We ran r2SCAN on F5KRbSc (Pmmm) (remark: doubtful) and found that its mh* (harmonic average over directions) is 4.657 m0. When RuSeTe (Pmn2_1) is calculated with GW (G0W0@HSE06), the theoretical minimum vertical band gap is 1.526 eV. We ran r2SCAN on As2BaGeO8 (C2/m) (-2% (001) biaxial strain) and found that its cell volume per atom is 13.6 Å³ per atom. We ran LDA on Ba3Nb2O9Sr (P-3m1) (+1.2% (0001) biaxial strain) and found that its cell volume per atom is 15.1 Å³ per atom. Measurements on unstrained Ba3Nb2O9Sr (P63/mmc) find a volume of 16.33 Å³/atom (diffraction). We ran PET-OMAD-S (machine-learned potential) on MoSi4V (C2/m) and found that its cell volume per atom is 12.9 Å³ per atom. When ordered Cs0.5Rb0.5In0.5Ga0.5O2 (I-4) (external pressure of 6 GPa) is calculated with r2SCAN, the cell volume per atom is 17.0 Å³ per atom. We ran PBEsol on ordered MgGe0.5Si0.5As2 (I-42m) and found that its shear modulus (VRH average) is 20.67 GPa, its modulus of elasticity (Hill average) is 55.47 GPa, its C11 is 70.62 GPa, its C12 is 54.63 GPa, its C13 is 44.46 GPa and its C33 is 100.9 GPa. We ran HISS on GeNbTi (P-62m) (remark: doubtful: the average over energy may be far from the value at the Fermi level itself, and can even change the other way) and found that its average DOS within approximately ±0.2 eV of the Fermi level is 0.390 states/eV per atom. When Al2NiS4 (C2/m) is calculated with HSE12, the maximum site-projected spin moment is 1.584 μB. We ran PBEsol on Al8Sr3Y (P3m1) and found that its average DOS within approximately ±0.4 eV of the Fermi level is 0.546 states/eV per atom. We ran r2SCAN+D3(BJ) on Ba3Lu4O9 (R32) (-2% (0001) biaxial strain) and found that its mean electronic dielectric constant ε∞ is 4.067, its mean long-wavelength refractive index is 2.017 and its linear birefringence (e-ray index minus o-ray index) is 0.061. When ordered GeS0.5Se1.5 (Pmn2_1) is calculated with rVV10, the average DOS within approximately ±0.4 eV of the Fermi level is 0.433 states/eV per atom. We ran optPBE-vdW on Al3AsN2 (Cm) and found that its theoretical band gap is 0.00 eV. We ran PBEsol on Cu2InRh (P4/mmm) and found that its lowest zone-centre optic mode frequency (negative when imaginary) is 125.9 cm^-1. We ran HSE06 on GaIr2Mn (P4/mmm) and found that its theoretical band gap is 0.00 eV. When CoPt2Al4 (R-3m) (+1.2% biaxial strain in the (0001) plane) is calculated with MACE-MPA-0 (machine-learned potential), the lowest zone-centre optic mode frequency (negative when imaginary) is 66.99 cm^-1. When Bi2O3 (R-3c) is calculated with PBEsol+D3(BJ), the theoretical band gap is 2.23 eV. Experimentally, Bi2O3 (phase not stated) has a band gap of 2.8 eV (n-type). When Fe3GeNi4 (P4/mmm) (external pressure of 8 GPa) is calculated with HSE06 (remark: doubtful: the cell isn't fully relaxed), the lowest zone-centre optic mode frequency (negative when imaginary) is 151.4 cm^-1. When Bi2O2Se (I4/mmm) is calculated with SCAN, the theoretical minimum vertical band gap is 1.690 eV. We ran r2SCAN on BrCl4In3Na2 (C2/m) (remark: doubtful: two programs disagree under PBEsol) and found that its cell parameter a is 13.96 Å. We ran PET-MAD-S 1.6+D3(BJ) (machine-learned potential) on Cu2ZnSiS3Se (Cm) and found that its cell volume per atom is 18.3 Å³ per atom. We ran MACE-MPA-0 (machine-learned potential) on Ir6RuV (P4/mmm) and found that its bulk modulus is 393 GPa. We ran EAM (force field) on L12 Pt3Ti (-1% strain applied along the [111] axis) (remark: without LO-TO splitting) and found that its highest optical phonon frequency at Γ is 248 cm^-1. We ran PBEsol on Nb6As5P (P-62m) (on the lattice of Mo6As5P) and found that its lowest zone-centre optic mode frequency (negative when imaginary) is 137.2 cm^-1.